Computed values

MACE-MPA-0 (machine-learned potential) predicts that Zr2TiSnTe8 (P2/m) has a shear modulus (Hill average) of 8.34 GPa and a Young's modulus (Hill average) of 20.05 GPa.

MACE-MPA-0 (machine-learned potential) predicts that Lu2CoIn3 (P63/mmc) has a shear modulus (Hill average) of 38.67 GPa, a Young's modulus (Hill average) of 99.29 GPa, an elastic constant C11 of 117.4 GPa, an elastic constant C12 of 55.92 GPa, an elastic constant C13 of 47.61 GPa and an elastic constant C33 of 154.3 GPa.

DFT-PBEsol predicts that zinc-blende scandium mononitride has a shear modulus (Hill average) of 43.97 GPa, a Young's modulus (Hill average) of 120.1 GPa, an energy relative to the rocksalt structure of 372.6 meV/atom, a Poisson's ratio (Hill average) of 0.366 and a longitudinal speed of sound in a polycrystal of 7.775 km/s.

DFT-PBE gives SiGe (Pmma, no. 51) a shear modulus (Hill average) of 54.67 GPa and a Young's modulus (Hill average) of 131.9 GPa.

PET-OMat-S (machine-learned potential) predicts that Cu₁₂Sn₃Sb (Pmm2, no. 25) has a shear modulus (Hill average) of 33.91 GPa, a Young's modulus (Hill average) of 91.40 GPa, a Poisson's ratio (Hill average) of 0.348, a longitudinal speed of sound in a polycrystal of 4.057 km/s, a transverse speed of sound in a polycrystal of 1.961 km/s and an elastic Debye temperature of 268.5 K.

PET-OMAD-S+D3(BJ) (machine-learned potential) gives Y₂Sc₃GaN₆ (C2/m, no. 12) a shear modulus (Hill average) of 119.2 GPa and a Young's modulus (Hill average) of 296.3 GPa.

PET-OMat-S (machine-learned potential) predicts that RuCoPdSi6 (P3m1) has a shear modulus (Hill average) of 40.49 GPa, a Young's modulus (Hill average) of 111.2 GPa, an elastic constant C11 of 195.3 GPa, an elastic constant C12 of 121.2 GPa, an elastic constant C13 of 121.6 GPa and an elastic constant C33 of 199.9 GPa.

PET-OMat-S (machine-learned potential) predicts that Zr2VRu3Si3 (Amm2) has a shear modulus (Hill average) of 94.22 GPa and a Young's modulus (Hill average) of 242.1 GPa.

PBE+D3(BJ) gives wurtzite cadmium selenide a shear modulus (Hill average) of 13.36 GPa, a Young's modulus (Hill average) of 36.80 GPa, an energy relative to the rocksalt structure of -52.65 meV/atom, a Poisson's ratio (Hill average) of 0.377, a longitudinal speed of sound in a polycrystal of 3.489 km/s and a transverse speed of sound in a polycrystal of 1.550 km/s. In the lab, CdSe (P63mc) shows a shear modulus of 15.3 GPa, a Young's modulus of 42.17 GPa (polycrystal, 295 K, from pulse-echo speeds of sound), a Poisson's ratio of 0.37, a longitudinal speed of sound of 3.86 km/s (300 K) and a transverse speed of sound of 1.54 km/s (300 K).

GFN1-xTB (tight binding) gives NaCl-type cuprous chloride a shear modulus (Hill average) of 25.37 GPa, a Young's modulus (Hill average) of 69.22 GPa, an energy relative to the wurtzite structure of 45.43 meV/atom, a Poisson's ratio (Hill average) of 0.364 and a longitudinal speed of sound in a polycrystal of 4.920 km/s. In the lab, CuCl (F-43m) shows a shear modulus of 8.9 GPa and a Young's modulus of 24.8 GPa. In the lab, CuCl (zincblende, F-43m) shows a Poisson's ratio of 0.396 (Hill average from single-crystal stiffnesses, ultrasonic pulse) and a longitudinal speed of sound of 3.512 km/s (Hill average from single-crystal stiffnesses, ultrasonic pulse).

PET-MAD-S 1.6 (machine-learned potential) predicts that W₂NbGeSi₅ (I4mm, no. 107) has a shear modulus (Hill average) of 157.6 GPa, a Young's modulus (Hill average) of 367.2 GPa, an elastic constant C11 of 322.1 GPa, an elastic constant C12 of 105.0 GPa, an elastic constant C13 of 90.63 GPa and an elastic constant C33 of 438.6 GPa.

DFT (r2SCAN) gives Rb2PdI6 (Fm-3m) a shear modulus (Hill average) of 5.32 GPa, a Young's modulus (Hill average) of 13.89 GPa, an elastic constant C11 of 16.15 GPa, an elastic constant C12 of 9.85 GPa, an elastic constant C44 of 7.54 GPa and a Poisson's ratio (Hill average) of 0.306.

SevenNet-0 (machine-learned potential) gives KBiHf₂O₆ (Amm2, no. 38) a shear modulus (Hill average) of 61.91 GPa, a Young's modulus (Hill average) of 160.8 GPa, a Poisson's ratio (Hill average) of 0.298, a longitudinal speed of sound in a polycrystal of 5.168 km/s, a transverse speed of sound in a polycrystal of 2.772 km/s and an elastic Debye temperature of 378.4 K.

PET-OMat-S (machine-learned potential) gives Co₄NiSi₁₀ (Immm, no. 71) a shear modulus (Hill average) of 63.15 GPa and a Young's modulus (Hill average) of 167.9 GPa.

DFT-PBEsol predicts that CdZnO₂ (P3m1, no. 156) (remark: doubtful) has a shear modulus (Hill average) of 22.99 GPa, a Young's modulus (Hill average) of 64.74 GPa, an elastic constant C11 of 142.2 GPa, an elastic constant C12 of 93.33 GPa, an elastic constant C13 of 100.2 GPa and an elastic constant C33 of 198.6 GPa.

MACE-MPA-0 (machine-learned potential) predicts that Zr5VN6 (C2/m) has a shear modulus (Hill average) of 121.9 GPa, a Young's modulus (Hill average) of 311.6 GPa, a Poisson's ratio (Hill average) of 0.278, a longitudinal speed of sound in a polycrystal of 7.564 km/s, a transverse speed of sound in a polycrystal of 4.193 km/s and an elastic Debye temperature of 610.8 K.